DFT results

We ran PET-OMAD-S+D3(BJ) (machine-learned potential) on CsKNa2Se2 (space group #99) (remark: without LO-TO splitting) and found that its ω_max(Γ) is 211 1/cm.
When CdI2-type SiS2 ((0001)-plane biaxial strain: -1.5%) is calculated with HSE06+D3 (remark: without LO-TO splitting), the ω_max(Γ) is 614 1/cm. Experiment gives unstrained SiS2 (bulk chain structure of edge-sharing tetrahedra, Ibam) a highest zone-centre phonon of 630 cm⁻¹ (Raman).